{"compound": "(001)-oriented CdZnGe2As4 surface", "space_group": "I-42m, No. 121", "method": "r²SCAN+rVV10", "surface energy [J/m2]": 0.71}
{"compound": "ScMoO2", "space_group": "P-1, No. 2", "method": "DFT (r2SCAN)", "volume [Å³/atom]": 12.8}
{"compound": "YIr2O6", "space_group": "P-31m, No. 162", "method": "DFT (r2SCAN)", "volume [Å³/atom]": 12.5}
{"compound": "K2Na3B3", "space_group": "I4/mmm, No. 139", "method": "DFT (r2SCAN)", "density [g/cm³]": 1.11, "energy above competing phases [meV/atom]": 79, "cohesive energy [eV/atom]": 2.91, "states at Fermi level [per eV per atom]": 0.32}
{"compound": "Co2Hf2NbN5", "space_group": "C2/m, No. 12", "method": "DFT (r2SCAN)", "density [g/cm³]": 9.92, "energy above competing phases [meV/atom]": 76, "cohesive energy [eV/atom]": 6.34}
{"compound": "Li2Mn2GaTe5", "space_group": "Cc, No. 9", "method": "DFT (r2SCAN)", "shear modulus [GPa]": 6, "Young's modulus [GPa]": 18}
{"compound": "PNTe", "space_group": "Cmce, No. 64", "method": "r²SCAN+rVV10", "net moment [μB/atom]": 0.00}
{"compound": "α-MoB", "method": "DFT (r2SCAN)", "logarithmic mean energy of the phonons that couple in r2SCAN [meV]": 32.0, "London penetration depth without defects in r2SCAN [nm]": 42, "coherence length without defects in r2SCAN [nm]": 951, "product of λ and the phonons' mean square energy in r2SCAN [meV²]": 666}
{"compound": "CaMnAl2O6", "space_group": "C2, No. 5", "method": "r²SCAN+U", "largest atomic moment [μB]": 2.64, "magnetisation [T]": 0.00, "lead of parallel spins over the best other order [meV per magnetic atom]": -1}
{"compound": "ReFeNi2", "space_group": "Pmma, No. 51", "method": "DFT (r2SCAN)", "net moment [μB/atom]": 0.60}
{"compound": "NbPO5", "space_group": "P42, No. 77", "method": "DFT (r2SCAN)", "volume [Å³/atom]": 10.6, "expt.": "NbPO5 (P4/n): volume 11.97 Å³/atom (298 K, diffraction)"}
{"compound": "Ni2O3", "space_group": "Ia-3", "method": "r²SCAN+U", "bulk modulus [GPa]": 187}